Computed values

r²SCAN run on PtFe₂B (space group Cmcm) finished: volume = 11.2 Å³ per atom
r2SCANh run on Ca4Fe14O25 (space group R32) (remark: the magnetic order is undecided) finished: largest atomic moment = 3.96 μB, magnetisation = 0.48 T, lead of parallel spins over the best other order = -181 meV per magnetic atom
r²SCAN run on ZrAgRbSeS₂ (space group Cmcm) finished: electronic permittivity by r2SCAN = 7.04
r²SCAN run on HfCo2Si2 (space group I4/mmm), (001) surface, no spin finished: work function = 3.70 eV
r²SCAN run on HfTa2B2C2 (space group P63/mmc) finished: shear modulus = 229 GPa, Young's modulus = 549 GPa
r2SCAN+rVV10 run on Cd₈Hg₂₂GdLiS₃₂ (space group P4̄2m) finished: computed band gap = 0.45 eV
r²SCAN run on Hg₃Ag₂₁Si₇BO₃₂ (space group R3) finished: formation energy = -1.18 eV per atom
r²SCAN run on Hf₅Ca₃O₃N₅ (space group P4/mmm) finished: computed band gap = 0.00 eV
r2SCAN+rVV10 run on ScCsTe₄ (space group P4/nbm) finished: volume = 34.8 Å³ per atom
r²SCAN run on Cu3Re2O9 (space group P21/m) finished: formation energy = -1.31 eV per atom
r²SCAN run on Ga₂MgGeP₄ (space group Pc) finished: density = 3.53 g/cm³, energy above competing phases = 29 meV/atom, cohesive energy = 3.54 eV/atom
r2SCAN+rVV10 run on InSbTe₃ (space group P321) finished: barrier to sliding = 0.80 meV/Å², barrier to sliding, at the harder gap if there are two = 0.91 meV/Å²
r²SCAN run on aluminium arsenide (space group Pbca) finished: density = 3.62 g/cm³, energy above competing phases = 44 meV/atom, cohesive energy = 3.81 eV/atom [measured: AlAs (F-43m): density 3.73 g/cm³ (300 K), cohesive energy 3.82 eV per atom (with the zero-point energy taken out)]
r²SCAN run on zinc-blende GaAs (space group F-43m) finished: volume = 22.8 Å³ per atom [measured: volume 22.59 Å³/atom (diffraction)]
r²SCAN run on Zn₃Ni₁₂Ti (space group Im3̄m) finished: density = 8.87 g/cm³, energy above competing phases = 5 meV/atom, cohesive energy = 4.27 eV/atom, states at Fermi level = 0.53 per eV per atom
r²SCAN run on Al₂FeRe₂Ti (space group C2/m) finished: computed band gap = 0.00 eV